Calculated properties

r2SCAN+rVV10 run on Cu2AlBSe4 (110) surface (space group No. 82) finished: surface energy γ = 1.0 J m-2
r²SCAN run on Ir2Si (space group No. 62) finished: shear modulus of elasticity = 118 GPa, Young's modulus = 313 GPa
HSE06 run on LaBS3 (space group Pna21) finished: calculated minimum direct energy gap = 3.50 eV, calculated electronic band gap E_g with SOC included = 3.46 eV [experiment: band gap = 2.9 eV (powder, diffuse reflectance)]
r²SCAN run on Sc5Si3 (space group No. 193) finished: shear modulus of elasticity = 77 GPa, Young's modulus = 180 GPa